Crystal, Symmetry, System, Method, Remark, Result, measured
trigonal GaHf11N12, P-3m1, -, r2SCAN meta-GGA, -, average volume per atom 12.1 A^3/atom, -
hexagonal La3CuSiS7, P6_3, -, r2SCAN meta-GGA, -, average volume per atom 22.6 A^3/atom, -
rhombohedral LiLa2Rh3, R-3m, -, r2SCAN meta-GGA, -, formation energy from the elements -0.60 eV atom⁻¹, -
cubic ordered Rb0.5K0.5Pt2, F-43m, -, r²SCAN+rVV10, -, average volume per atom 19.6 A^3/atom, -
hexagonal BN, P-6m2, -, r²SCAN+D4, -, calculated VBM–CBM gap 4.91 eV, optical gap 6.04 eV (deep-UV cryogenic micro-photoluminescence of the exciton)
Li3Sr4PdP2, R3m, -, r2SCAN meta-GGA, -, average volume per atom 26.7 A^3/atom, -
tetragonal PbSiO4(100) surface, I4_1/amd, -, r²SCAN+rVV10, -, E_surf 0.95 J/m², -
hexagonal ZrBeSi, P6_3/mmc, -, r²SCAN+rVV10, -, ρ_calc 4.91 g/cm3; cohesive energy per atom 5.69 eV atom⁻¹; density of states at the Fermi level 0.136 per eV per atom, "density 4.95 g/cm³ (filled NiAs type, X-ray diffraction)"
Ba3Ca2LaSi3, P4/nmm, -, GGA-PBE, -, average volume per atom 34.0 A^3/atom, -
"ZrO2: monoclinic ZrO2 with 1 Nb added, and 2 O and 1 Zr removed, in charge state +2, structure 24a4c6", -, -, r2SCAN meta-GGA, -, energy relative to the starting structure -0.54 eV, -
La2Ru, I4/mcm, -, GGA-PBE, -, ρ_calc 7.52 g/cm3; formation energy ΔEcp relative to the most competing phases 86 meV atom⁻¹; cohesive energy per atom 5.24 eV atom⁻¹; density of states at the Fermi level 1.26 per eV per atom, -
hexagonal AcPdGe(10-12) surface, P-6m2, -, r2SCAN meta-GGA, -, E_surf 1.07 J/m², -
cubic LaRhSb(110) surface, F-43m, -, r2SCAN meta-GGA, -, electron work function 3.14 eV, -
ReIrSi3, P-4c2, -, r2SCAN meta-GGA, -, formation energy from the elements -0.45 eV atom⁻¹, -
BiMgAsTe4, P21/m, -, r²SCAN+rVV10, -, average volume per atom 31.6 A^3/atom, -
tetragonal LuMg2, P4/nmm, -, GGA-PBE, -, ρ_calc 4.96 g/cm3; formation energy ΔEcp relative to the most competing phases -2 meV atom⁻¹; cohesive energy per atom 2.42 eV atom⁻¹; density of states at the Fermi level 0.68 per eV per atom, -
orthorhombic Ba2Sc2O5, Ima2, -, r2SCAN meta-GGA, -, net spin moment 0.00 Bohr magnetons per atom, -
CdTe doped with antimony (10^17 cm⁻³) and sulfur (10^17.5 cm⁻³) at a growth temperature of 900 °C and an anion share of 0.5, -, -, VASP (PBEsol), "in holes, at the solubility limit", log₁₀(doping limit/cm⁻³) 18.45, -
"iridium (111) surface capped with Ru3Pt (1000 Pa, 100 °C)", -, -, VASP (RPBE), -, E_exch with layer 2 (minimum) -0.39 eV; activation energy for O + H 1.46 eV; E_act for OH + H 1.13 eV; log10 of the surface cleaning time in seconds 5.13, -
orthorhombic BaPd2, Imma, -, r²SCAN+rVV10, -, ρ_calc 8.23 g/cm3; formation energy ΔEcp relative to the most competing phases 241 meV atom⁻¹; cohesive energy per atom 4.12 eV atom⁻¹; density of states at the Fermi level 0.28 per eV per atom, -
GeS2, P42/nmc, (001) surface, "HSE06, with the vacuum from r²SCAN+rVV10", -, "ionization energy I from DFT-HSE06 6.41 eV; E_vac − E_CBM (HSE06, most stable face) 4.15 eV", -
monoclinic Y2BrF5, P2_1/c, -, r2SCAN meta-GGA, -, ρ_calc 4.81 g/cm3; formation energy ΔEcp relative to the most competing phases 17 meV atom⁻¹; cohesive energy per atom 5.83 eV atom⁻¹, -
cubic elpasolite Cs2NaYF6, -, -, r2SCAN meta-GGA, -, position of the hole polaron level relative to the valence band edge 4.59 eV; energy gain upon hole self-trapping 1.71 eV, -
rhombohedral Sc2In2Zr3N4, R-3m, -, r2SCAN meta-GGA, -, net spin moment 0.00 Bohr magnetons per atom, -
delafossite AgAlO2, R-3m, -, "r²SCAN, with faces that PET-OMat relaxed and DFT didn't", -, "energy of formation for a particle size of 5 nm, from surface slabs optimised solely by an ML potential -2.097 eV atom⁻¹", -
B2 FeRh, -, -, r²SCAN+rVV10, -, ρ_calc 9.94 g/cm3; formation energy ΔEcp relative to the most competing phases -30 meV atom⁻¹; cohesive energy per atom 5.60 eV atom⁻¹; density of states at the Fermi level 0.84 per eV per atom, -
triclinic Zn2GaSe3Br, P1, -, "derived from our DFT code (HSE06), and from the study of doping limits (r²SCAN+rVV10, against HSE06's band edges)", -, Fermi energy range ΔEF between the two doping limits 1.01 eV, -
tetragonal Ra3Y2O5Se, P4/mmm, -, r2SCAN meta-GGA, -, calculated VBM–CBM gap 3.11 eV, -
"GaAs with Zn impurities at 10^18.5 cm⁻³, grown at 1000 °C under conditions corresponding to 0 on a scale from anion-poor (0) to anion-rich (1)", -, -, VASP (PBEsol with hybrid band edges), "in holes, at the solubility limit", log₁₀(doping limit/cm⁻³) 19.62, -
CoNiBe2, Fm-3m, -, r2SCAN meta-GGA, -, average volume per atom 8.5 A^3/atom, -
hexagonal Ca2InN(0001) surface, P6_3/mmc, -, r²SCAN+rVV10, -, E_surf 0.81 J/m², -
B1 NaH, -, -, r2SCAN meta-GGA, -, formation energy from the elements -0.30 eV atom⁻¹, formation enthalpy -14 kcal/mol (rock-salt)